Computed values

| formula | symmetry | case | theory | remark | result | observed |
|---|---|---|---|---|---|---|
| Cs1 Mn1 O7 V2 | #13 | - | PBE+U | - | net magnetization 0.4 Bohr magnetons per atom | - |
| Bi1 O6 Sr2 Ta1 | #148 | - | r2SCAN | doubtful: it includes the strain energy of another functional's geometry | formation energy per atom -2.7 eV per atom | - |
| MoS2 | - | sheet, -1% biaxial strain in its plane | PBE | - | mean nearest-neighbour distance 2.413 Å; thickness t measured between outermost atomic centres 3.482 Å; shortest bond length from Mo to its first coordination sphere 2.386 Å; first-shell Mo bond distance (max.) 2.753 Å | - |
| gallium phosphide (GaP) | - | - | r2SCAN | - | D_calc 4.135 g cm⁻³; mean nearest-neighbour distance 2.359 Å; a 5.449 Å; ⟨d⟩ from the P site to its 4 NNs 2.359 Å | density = 4.13 g/cm³ (theoretical density), a = 5.451 Å (zincblende, 298 K) |
| Hf1 N4 Nb3 | #221 | - | PBEsol | - | K0 320 GPa | - |
| ordered Mg0.5Zn0.5Se0.75Te0.25 | #156 | - | PET-MAD-S 1.6 (machine-learned potential) | - | formation energy per atom -1.0 eV per atom | - |
| ordered W0.5Mo0.5O3 | #123 | - | PET-OMat-S (machine-learned potential) | - | elastic modulus C44 76.37 GPa | - |
| O6 Sn1 Sr2 Zr1 | #12 | - | MACE-MPA-0 (machine-learned potential) | - | formation energy per atom -2.9 eV per atom | - |
| Hf2 Si4 Ti1 V1 | #25 | - | r2SCAN | - | density of states within about 0.2 eV of the Fermi energy 0.554 states/eV per atom | - |
| ordered WSe1.25Te0.75 | #156 | -0.5% strain applied along the [1-100] axis | RPBE | - | hole conductivity effective mass (directional harmonic mean) 0.980 mₑ | - |
| wurtzite-derived magnesium germanium nitride | - | - | GLLB-SC | - | CBM effective mass 0.28 mₑ | - |
| Co6 Ta1 W1 | #187 | - | WC | - | density of states within about 0.2 eV of the Fermi energy 0.972 states/eV per atom | - |
| ordered Zn0.5Cd0.5Se0.5Te0.5 | #156 | - | Stillinger-Weber (force field) | - | volume 28 Å³/atom | - |
| alpha-quartz-type gallium arsenate | - | -2.4% strain applied along the [11-20] axis | PBEsol | doubtful | hole conductivity effective mass (directional harmonic mean) 5.162 mₑ | - |
| As1 Ga1 In1 N1 | #160 | - | MACE-MPA-0 (machine-learned potential) | - | K0 73 GPa | - |
| Ag1 Au1 Hg2 | #25 | -2.25% biaxial strain in (001), no Poisson relaxation | PBEsol | doubtful | energy difference ΔE with respect to the unstrained lattice 15.34 meV per atom | - |
| In1 Ru1 Sn4 | #140 | - | PBEsol | - | lowest zone-center optical phonon frequency (negative if imaginary) 41.69 cm-1 | - |
| H3 Mn1 Na1 | #221 | (111) biaxial strain, ε = +1.5% | LDA (VWN) | not the ground state | net magnetization 0.0 Bohr magnetons per atom | - |
| C2 Nb1 Si1 | #156 | +1.2% strain applied along the [0001] axis | r2SCAN | - | volume 12 Å³/atom | - |
| monoclinic CoSb2 | P21/c | +3% biaxial strain in the (001) plane | PET-OMat-S (machine-learned potential) | - | energy difference ΔE with respect to the unstrained lattice 21.17 meV per atom; mean biaxial stress (tension positive) 5.306 GPa | - |
| palladium ditelluride (PdTe2) | #205 | - | r2SCAN | without LO-TO splitting | highest phonon wavenumber at q = 0 (without LO–TO splitting) 147 cm-1 | - |
| ordered MgSn0.5Ge0.5O3 | #146 | - | PBEsol | doubtful | hole conductivity effective mass (directional harmonic mean) 1.918 mₑ | - |
| As1 F2 Ge1 K1 | #187 | pressurized to 1.5 GPa | revPBE | - | theoretical VBM–CBM gap 0.0 eV | - |
| FeB-type hafnium monosilicide | - | - | SevenNet-0 (machine-learned potential) | - | volume 17 Å³/atom | volume = 16.97 Å³/atom (diffraction) |
| ordered In0.2Ga0.8As | #44 | (001) biaxial strain, ε = -1% | GFN1-xTB (tight binding) | - | energy difference ΔE with respect to the unstrained lattice 1.258 meV per atom; mean biaxial stress (tension positive) -0.844 GPa | - |
| CaLa2Se4 | I-42d | on the lattice of CaLa2S4 | PBEsol | - | CBM effective mass 0.39 mₑ | - |
| α-tin | #227 | - | RPBE | without LO-TO splitting | highest phonon wavenumber at q = 0 (without LO–TO splitting) 169 cm-1 | Sn (diamond cubic (alpha-Sn), Fd-3m): highest zone-centre phonon = 198 cm⁻¹ (film, 300 K, Raman spectroscopy) |
| InScN2 | P3m1 | - | LAK | - | volume 15 Å³/atom | - |
| Ag1 Au2 Sn1 | #25 | - | MACE-MPA-0 (machine-learned potential) | - | volume 20 Å³/atom | - |
| Sb1 Sc1 Se1 Te2 | #160 | - | LDA | doubtful | density of states within about 0.2 eV of the Fermi energy 0.021 states/eV per atom | - |
| ordered WGe0.6Si1.4 | #42 | +2% strain applied along the [100] axis | PBE | - | density of states within about 0.4 eV of the Fermi energy 0.174 states/eV per atom; energy difference ΔE with respect to the unstrained lattice 6.902 meV per atom; axial stress under uniaxial loading (tensile positive) 7.752 GPa | - |
| CuAu-ordered GaAs0.5P0.5 | - | -4.5% biaxial strain in (001), no Poisson relaxation | PW91 | - | hole conductivity effective mass (directional harmonic mean) 0.167 mₑ; energy difference ΔE with respect to the unstrained lattice 50.46 meV per atom; mean biaxial stress (tension positive) -8.937 GPa | - |